Calculated properties

Formula; Symmetry; Case; Theory; Volume [Å3/atom]; expt.
GeS2; P4_2/nmc; -; optB86b-vdW; 22.2; GeS2 (I-42d): volume 22.88 Å³/atom (diffraction)
BiAsO3; Pc; -; r²SCAN+D4; 15.6; -
MoFe2B2; P4/mbm; -; r2SCAN meta-GGA; 9.8; -
MoTc; P-3m1; -; r²SCAN+rVV10; 14.9; -
BaSe2; C222_1; -; r²SCAN+rVV10; 33.0; BaSe2 (C2/c): volume 33.10 Å³/atom (diffraction)
TlCuCd2Sb2Se4S2; I-4; -; r2SCAN meta-GGA; 27.4; -
ScGaN2; Pmc2_1; -; r2SCAN meta-GGA; 12.8; -
Na2Au2Zn; I4/mmm; -; r2SCAN meta-GGA; 24.5; -
Ag4ZnP12; P21; -; r2SCAN meta-GGA; 19.0; -
YIn4GaN6; Pmc2_1; -; r2SCAN meta-GGA; 15.2; -
zavaritskite (BiOF); P4/nmm; -; r2SCAN meta-GGA; 14.5; volume 14.57 Å³/atom (diffraction)
Cu3As; I-43d; -; r2SCAN meta-GGA; 13.7; volume 13.91 Å³/atom (diffraction)
Hg11ZnS12; P1; -; r2SCAN meta-GGA; 25.1; -
AgCuZnAlSe4; I-4; -; r2SCAN meta-GGA; 23.0; -
La7Mo7O30; P-1; -; r²SCAN+U; 13.2; -
Dy3MgThS7; Cm; -; GGA-PBEsol; 21.6; -
BaCu2GeTe4; P3_121; -; r²SCAN+rVV10; 30.2; -
CdAlGe3Si3AsS; R3m; -; r2SCAN meta-GGA; 22.4; -
HfTiO4; Pca21; -; r2SCAN meta-GGA; 10.8; -
Y4Cr2NbSbO14; C2/m; -; r²SCAN+U; 12.0; -
LaAl2Si2; P-3m1; -; GGA-PBEsol; 21.2; -
GeSe; Pnma; no spin; optB86b-vdW; 24.1; -
LiRaN; P2_13; -; r²SCAN+rVV10; 18.1; -
CdIn2GeN4; I-42m; -; r2SCAN meta-GGA; 14.3; -
Cs4CdZnSn2; P4_2/m; -; r²SCAN+rVV10; 45.0; -
TmTh2Pt2AgSn3; Imm2; -; r²SCAN+rVV10; 25.3; -
MgBe3Te4; Pm; -; r²SCAN+rVV10; 24.9; -
LiCaMgAlS4; Pc; -; r2SCAN meta-GGA; 22.7; -
Si5O9(C2O4); C2; -; r²SCAN+rVV10; 21.7; -
BaTcO3; Pm-3m; -; HSE06 hybrid DFT; 13.0; -
TlAgZn2As2S6; I-42m; -; r2SCAN meta-GGA; 23.2; -
Er3Co2Ge4; C2/m; -; r2SCAN meta-GGA; 18.2; -